First-principles data

hexagonal VNbTa4N6 (P-6, No. 174), at 7.5 GPa
functional: AM05
density of electronic states g(E) within roughly 0.4 eV on either side of the Fermi level: 0.195 states/eV per atom

monoclinic PbSnSeTe (Pm, No. 6)
functional: rev-vdW-DF2
cell volume per atom: 31.3 Å^3/atom

cubic BiNbSrNaO6 (F-43m, No. 216)
functional: MACE-MPA-0 (machine-learned potential)
cell volume per atom: 15.0 Å^3/atom

orthorhombic TaTiO4 (Pmn2_1, No. 31), -1% biaxial strain in the (100) plane
functional: LAK
theoretical energy gap: 0.00 eV

tetragonal NiPd2IrGe2 (P-4m2, No. 115), +1.6% uniaxial strain along [001]
functional: PET-MAD-S 1.6 (machine-learned potential)
cell volume per atom: 14.6 Å^3/atom

rhombohedral manganese sulfide (R-3m, No. 166)
functional: DFT (PBE)
largest on-site spin moment: 3.957 μB
measured: MnS (α, Fm-3m): ordered moment = 5 μB (for Mn, low temperature, neutron diffraction)

Ca2MoFeSi2 (P-4m2)
functional: SevenNet-0 (machine-learned potential)
arithmetic mean of the Voigt and Reuss shear moduli: 27.12 GPa
Hill-averaged Young's modulus: 67.23 GPa
C11: 104.5 GPa
C12: 60.15 GPa
C13: 29.72 GPa
C33: 32.74 GPa

orthorhombic Pt8Co5Fe3 (Amm2, No. 38)
functional: DFT (r2SCAN)
remark: doubtful: it includes the strain energy of another functional's geometry
ΔHf: -0.22 eV/atom

alpha-PbO (P4/nmm)
functional: optB88-vdW
theoretical Eg^dir: 2.074 eV
measured: smallest direct gap = 2.84 eV (300 K, optical absorption)

PdCdSi (Fmmm), at 1.5 GPa
functional: DFT (PBEsol)
density of electronic states g(E) within roughly 0.2 eV on either side of the Fermi level: 0.331 states/eV per atom

L12 Ni3Mn (Pm-3m)
functional: DFT (PBE)
min. optical phonon freq. at Γ (imag. as negative): 207.7 cm-1

vacancy-ordered double perovskite Cs2PtCl6 (Fm-3m)
functional: DFT (PBEsol)
arithmetic mean of the Voigt and Reuss shear moduli: 6.92 GPa
Hill-averaged Young's modulus: 17.41 GPa
C11: 19.39 GPa
C12: 8.34 GPa
C44: 8.04 GPa

hexagonal NbSSe (P-6m2, No. 187), P-6m2 order with 35% unlike pairs
functional: DFT (LDA)
remark: doubtful
density of electronic states g(E) within roughly 0.4 eV on either side of the Fermi level: 0.695 states/eV per atom

cubic indium(I) bromide (Pm-3m, No. 221)
functional: DFT (PBE)
ρ: 5.028 g/cm3
average nearest-neighbor distance ⟨dNN⟩: 3.470 Å
cell length a: 4.006 Å
In-site bond length averaged over the 8 nearest neighbours: 3.470 Å
measured: InBr (orthorhombic, Cmcm): density = 4.96 g/cm³

tetragonal Ta4N5 (I4/m, No. 87), +2% biaxial strain in the (110) plane
functional: DFT (PBEsol)
unit-cell parameter c: 4.348 Å
ρ: 12.91 g/cm3
average nearest-neighbor distance ⟨dNN⟩: 2.120 Å
minimum first-shell coordination distance d_min of N: 2.078 Å
largest N–ligand distance in the first coordination shell: 2.230 Å
strain perpendicular to the (110) plane: -1.209 %
measured: unstrained Ta4N5 (I4/m): a = 6.835, c = 4.272 Å

Al (Fm-3m), -3.6% biaxial strain in the (110) plane, other dimensions held
functional: DFT (LDA)
DOS at the Fermi level: 0.381 states/eV per atom
average Fermi velocity: 14.42 10⁵ m/s

cobalt(II) bromide, freestanding sheet
functional: DFT (PBEsol)
remark: not the ground state
density of electronic states g(E) within roughly 0.2 eV on either side of the Fermi level: 1.784 states/eV per atom
spin polarization near the Fermi level: -66.29 %
largest on-site spin moment: 2.279 μB

tetragonal silica (I4/mmm, No. 139), at 9 GPa
functional: DFT (PBEsol)
CBM effective mass: 0.63 m_0
measured: SiO2 (amorphous): electron mass = 0.5 m_e (film, tunnelling effective mass, thermally grown thin oxide, Fowler-Nordheim tunnelling)

tetragonal LaOF (P4/nmm)
functional: DFT (PBEsol)
ρ: 6.137 g/cm3
average nearest-neighbor distance ⟨dNN⟩: 2.449 Å
cell length a: 4.037 Å
unit-cell parameter c: 5.773 Å
minimum pair distance r_min around La sites: 2.373 Å
measured: a = 4.091, c = 5.836 Å (β); LaOF (CaF2 type, Fm-3m): density = 6 g/cm³ (X-ray density from lattice constants, X-ray diffraction)

cubic Ag3Ta (Pm-3m, No. 221), +1.5% uniaxial strain along [111]
functional: DFT (PBE)
remark: doubtful
strain-induced change in total energy: 1.251 meV/atom

orthorhombic WMo3S8 (Imm2, No. 44), +1.5% uniaxial strain along [100]
functional: PBE+D3(BJ)
largest W–ligand distance in the first coordination shell: 2.412 Å
average transverse strain: -0.270 %

tetragonal NiPtFe6 (P4/mmm, No. 123), +1.5% uniaxial strain along [110]
functional: EAM (force field)
remark: doubtful: it relaxed to a cell whose proportions differ from the given one's by over 8%
cell volume per atom: 11.6 Å^3/atom

Ge3Si3N8 (P-6)
functional: DFT (PBE)
cell length a: 7.915 Å
unit-cell parameter c: 3.026 Å
ρ: 4.189 g/cm3
average nearest-neighbor distance ⟨dNN⟩: 1.781 Å
minimum first-shell coordination distance d_min of Ge: 1.845 Å
largest Ge–ligand distance in the first coordination shell: 1.878 Å

orthorhombic Sn2GeSi5 (Cmm2, No. 35)
functional: MACE-MPA-0 (machine-learned potential)
cell volume per atom: 24.2 Å^3/atom